DFT results

## BiO$_2$ (P4$_2$/mnm, tetragonal), at 2 GPa
PBEsol results
density of states within about 0.2 eV of the Fermi energy: 0.374 states/eV per atom

## Nb$_2$S$_5$ (P2/m, monoclinic), at 3 GPa
PBEsol results
density of states within about 0.2 eV of the Fermi energy: 0.587 states/eV per atom

## WTaS$_4$, nanosheet
PBE results
density of states within about 0.2 eV of the Fermi energy: 0.409 states/eV per atom

## TiRuSb (F-43m), on the lattice of TiNiSb
rSCAN results
density of states within about 0.2 eV of the Fermi energy: 1.295 states/eV per atom
Fermi-surface average of v$_F$: 2.611 10⁵ m/s

## SnGe$_5$ (P3m1, trigonal)
PBE results
density of states within about 0.2 eV of the Fermi energy: 0.063 states/eV per atom

## Cd$_2$Ni$_3$Mn$_3$C$_2$ (P4mm, tetragonal)
PBE results
density of states within about 0.2 eV of the Fermi energy: 0.806 states/eV per atom
spin polarisation of the electronic states near the Fermi level: -20.32 %
largest single-site spin moment (m$_{max}$): 2.256 μB

## Cu$_4$NiCo (R$\bar{3}$m, rhombohedral)
LDA results
density of states within about 0.2 eV of the Fermi energy: 1.215 states/eV per atom
spin polarisation of the electronic states near the Fermi level: -57.64 %
largest single-site spin moment (m$_{max}$): 1.243 μB

## InSbPAs (Pmm2, orthorhombic)
LAK results
density of states within about 0.2 eV of the Fermi energy: 0.246 states/eV per atom
Fermi-surface average of v$_F$: 7.345 10⁵ m/s

## Heusler AlMn$_2$V
BLYP results
remark: doubtful
density of states within about 0.2 eV of the Fermi energy: 0.762 states/eV per atom
Fermi-surface average of v$_F$: 2.059 10⁵ m/s
spin polarisation of the electronic states near the Fermi level: -95.66 %
largest single-site spin moment (m$_{max}$): 1.422 μB
measured: ordered moment 1.5 μB (for Mn, give or take 0.3, by neutron diffraction)

## Cd$_2$BaS$_3$ (Cmmm, orthorhombic)
optB88-vdW results
density of states within about 0.2 eV of the Fermi energy: 0.091 states/eV per atom

## Sn$_2$AgAu (Pmma, orthorhombic)
r2SCAN results
density of states within about 0.2 eV of the Fermi energy: 0.324 states/eV per atom

## GaCe$_3$Br$_3$ (Pm$\bar{3}$m, cubic)
PBE results
density of states within about 0.2 eV of the Fermi energy: 3.784 states/eV per atom
spin polarisation of the electronic states near the Fermi level: 91.42 %
largest single-site spin moment (m$_{max}$): 0.986 μB

## WVSe$_4$, nanosheet, isotropic in-plane strain of +4%
r2SCAN+rVV10 results
density of states within about 0.2 eV of the Fermi energy: 0.342 states/eV per atom
spin polarisation of the electronic states near the Fermi level: -43.93 %
largest single-site spin moment (m$_{max}$): 1.032 μB

## IrTiO$_4$ (Cmmm, orthorhombic), ε_[001] = +1%, uniaxial
LDA results
density of states within about 0.2 eV of the Fermi energy: 0.366 states/eV per atom

## VTiC$_2$ (R$\bar{3}$m, rhombohedral), +2% biaxial strain parallel to (11$\bar{2}$0)
PBE results
density of states within about 0.2 eV of the Fermi energy: 0.449 states/eV per atom
Fermi-surface average of v$_F$: 3.838 10⁵ m/s
strain energy: 13.88 meV per atom
mean in-plane normal stress in the tension-positive convention: 11.29 GPa

## BiNi$_2$SrP (I4mm, tetragonal)
PBEsol results
density of states within about 0.2 eV of the Fermi energy: 0.777 states/eV per atom

## Zr4CN3 (Pmmm)
r2SCAN+rVV10 results
density of states within about 0.2 eV of the Fermi energy: 0.301 states/eV per atom

## Cr (Fm$\bar{3}$m, cubic)
r2SCAN results
density of states within about 0.2 eV of the Fermi energy: 1.713 states/eV per atom
Fermi-surface average of v$_F$: 3.197 10⁵ m/s

## hcp Re (P63/mmc), -0.8% uniaxial strain along [1-100]
PBE results
density of states within about 0.2 eV of the Fermi energy: 0.802 states/eV per atom
strain energy: 1.407 meV per atom
tension-positive uniaxial stress: -3.815 GPa

## InBSb$_2$ (P3m1, trigonal)
LDA results
density of states within about 0.2 eV of the Fermi energy: 0.228 states/eV per atom
Fermi-surface average of v$_F$: 4.809 10⁵ m/s

## Al$_2$NiRu (P4/mmm, tetragonal), -1% biaxial strain parallel to (001)
PBEsol results
density of states within about 0.2 eV of the Fermi energy: 0.346 states/eV per atom
Fermi-surface average of v$_F$: 5.389 10⁵ m/s
strain energy: 2.761 meV per atom
mean in-plane normal stress in the tension-positive convention: -3.537 GPa

## rock-salt TmAs (Fm$\bar{3}$m, cubic)
r2SCAN+D4 results
density of states within about 0.2 eV of the Fermi energy: 2.522 states/eV per atom
Fermi-surface average of v$_F$: 1.209 10⁵ m/s
spin polarisation of the electronic states near the Fermi level: -90.05 %
largest single-site spin moment (m$_{max}$): 1.632 μB

## W$_5$Ta (P2/m, monoclinic)
PBE results
density of states within about 0.2 eV of the Fermi energy: 0.364 states/eV per atom

## Al$_6$Ga (C2/m, monoclinic)
PBEsol results
remark: doubtful: the k-mesh, or the interpolation on it, may be too coarse
density of states within about 0.2 eV of the Fermi energy: 0.392 states/eV per atom